DFT results

With DFT (PBE), we obtain for MoFeSr3O7 (space group I4mm, No. 107) (remark: doubtful) a V/N of 13.5 Å3/atom.
Calculations on CdCuS2 (space group P-4m2, No. 115) (under 4 GPa pressure) with RPBE yield a V/N of 21.2 Å3/atom.
Calculations on HfSiC2 (space group P-4m2) with DFT (PBE) yield a V/N of 13.2 Å3/atom.
Calculations on NiLiO6Cl (space group P312, No. 149) (biaxially strained by -1% in the (11-20) plane) with PET-MAD-S 1.6 (machine-learned potential) yield a V/N of 9.3 Å3/atom.
With DFT (PBEsol), we obtain for PbSi5C5Sn (space group Cm, No. 8) a V/N of 14.5 Å3/atom.
With PET-OMat-S (machine-learned potential), we obtain for NbAl (space group P4/mmm, No. 123) a V/N of 17.0 Å3/atom.
Calculations on α-MnNaO2 with MACE-MPA-0 (machine-learned potential) (remark: not the ground state) yield a V/N of 11.5 Å3/atom. In experiments on it, the volume is 10.70 Å³/atom (diffraction).
Calculations on In2GaAsSb2 (space group Pmn21) with DFT-LDA yield a V/N of 29.6 Å3/atom.